Q: What does LDA give for CsCu4As3 (P4/mmm)?
A: The density of states within about 0.2 eV of the Fermi level is 0.505 states/eV per atom.

Task: estimate the GGA-PBEsol result for hcp Fe (P6₃/mmc) (biaxial ε_∥ = +1%, (0001) plane).
Answer: density of states within about 0.2 eV of the Fermi level 1.218 states/eV per atom, mean Fermi velocity 3.694 10⁵ m/s, energy relative to the unstrained cell 4.059 meV/atom and mean in-plane stress, positive in tension 6.599 GPa

Task: estimate the SCAN result for ScMg (Pm-3m) (in the CeMg lattice).
Answer: density of states within about 0.2 eV of the Fermi level 1.217 states/eV per atom and mean Fermi velocity 3.607 10⁵ m/s

Q: What does GGA-PBEsol give for an isolated sheet of Ge₂P₂Te (both in-plane lattice constants changed by +2.4%)?
A: The density of states within about 0.2 eV of the Fermi level is 0.392 states/eV per atom, the energy relative to the unstrained cell is 12.64 meV/atom and the mean in-plane stress, positive in tension is 3.654 N/m.

Task: estimate the LDA (VWN) result for Co₂Pd (P-3m1) (biaxial ε_∥ = -2%, (0001) plane).
Answer: density of states within about 0.2 eV of the Fermi level 0.822 states/eV per atom, mean Fermi velocity 3.974 10⁵ m/s, spin polarisation near the Fermi level -53.98 % and largest spin moment on one atom 1.735 μB

Task: estimate the GGA-PBE result for TaNb4C5 (R-3m) (+1.5% biaxial strain in the (0001) plane) (remark: doubtful: the k-mesh, or the interpolation on it, may be too coarse).
Answer: density of states within about 0.2 eV of the Fermi level 0.403 states/eV per atom

Q: What does LDA give for Cu₄SbAs (P4mm)?
A: The density of states within about 0.2 eV of the Fermi level is 0.320 states/eV per atom.

Q: What does LDA give for NaSrTa2O6 (Cmmm)?
A: The density of states within about 0.2 eV of the Fermi level is 0.169 states/eV per atom.

Q: What does GGA-PBEsol give for Ti₂TaNbRu₄ (P4/mmm) (ε_biax = +2% in the (001) plane, all other strains zero) (remark: doubtful)?
A: The density of states within about 0.2 eV of the Fermi level is 0.885 states/eV per atom.

Task: estimate the GGA-PBE result for NbMo (Cmmm) (+3.6% shear strain between [010] and [001]).
Answer: density of states within about 0.2 eV of the Fermi level 0.640 states/eV per atom, mean Fermi velocity 7.364 10⁵ m/s, energy relative to the unstrained cell 7.927 meV/atom and shear stress 4.123 GPa

Q: What does GGA-PBEsol give for Fe3N (P6322)?
A: The density of states within about 0.2 eV of the Fermi level is 0.859 states/eV per atom, the spin polarisation near the Fermi level is -35.14 % and the largest spin moment on one atom is 1.960 μB.
When it is measured, the ordered moment is 2.2 μB (powder, for Fe, 4.2 K, time-of-flight neutron diffraction).

Task: estimate the GGA-PBE result for GaAl₂ (I4/mmm) (under 4 GPa).
Answer: density of states within about 0.2 eV of the Fermi level 0.337 states/eV per atom and mean Fermi velocity 13.43 10⁵ m/s

Task: estimate the GGA-PBE result for Co₃NiSi₄ (R3) (under uniaxial strain of -4.5% in the [1-100] direction).
Answer: density of states within about 0.2 eV of the Fermi level 0.402 states/eV per atom

Q: What does GGA-PBE give for TaOSe (Cmmm)?
A: The density of states within about 0.2 eV of the Fermi level is 0.495 states/eV per atom, the shear modulus (Hill average) is 74.46 GPa and the Young's modulus (Hill average) is 192.1 GPa.

Task: estimate the GGA-PBE result for NbTaCr2N2 (P4mm) (on the lattice of NbWCr2N2) (remark: doubtful: the average over energy may be far from the value at the Fermi level itself, and can even change the other way).
Answer: density of states within about 0.2 eV of the Fermi level 0.358 states/eV per atom

Task: estimate the WC result for LaAu (Cmcm) (at 2 GPa).
Answer: density of states within about 0.2 eV of the Fermi level 0.703 states/eV per atom and mean Fermi velocity 4.501 10⁵ m/s

Q: What does GGA-PBE give for RuB₄ (Pnnm) (under 4 GPa)?
A: The density of states within about 0.2 eV of the Fermi level is 0.244 states/eV per atom.

Task: estimate the GGA-PBE result for Sb₂GaP₂As (Imm2).
Answer: density of states within about 0.2 eV of the Fermi level 0.297 states/eV per atom

Task: estimate the GGA-PBE result for CoAuGeSi (Pmn2₁).
Answer: density of states within about 0.2 eV of the Fermi level 0.387 states/eV per atom

Task: estimate the GGA-PBE result for ZrNbN₂ (P-6m2) (in the TiNbN₂ lattice).
Answer: density of states within about 0.2 eV of the Fermi level 0.335 states/eV per atom and mean Fermi velocity 4.861 10⁵ m/s

Q: What does GGA-PBE give for Zn₃Bi₂ (Pn-3m) (remark: doubtful)?
A: The density of states within about 0.2 eV of the Fermi level is 0.284 states/eV per atom.

Task: estimate the GGA-PBEsol result for HfTiVN₃ (P3m1).
Answer: density of states within about 0.2 eV of the Fermi level 0.491 states/eV per atom

Q: What does GGA-PBEsol give for Eu₂MgO₃ (Immm) (biaxial ε_∥ = -0.8%, (010) plane)?
A: The density of states within about 0.2 eV of the Fermi level is 0.555 states/eV per atom, the spin polarisation near the Fermi level is 90.97 %, the largest spin moment on one atom is 6.590 μB, the energy relative to the unstrained cell is 1.673 meV/atom and the mean in-plane stress, positive in tension is -2.283 GPa.

Q: What does WC give for Cu2AuAl (F-43m) (on the lattice of Cu2AuSn)?
A: The density of states within about 0.2 eV of the Fermi level is 0.290 states/eV per atom and the mean Fermi velocity is 11.81 10⁵ m/s.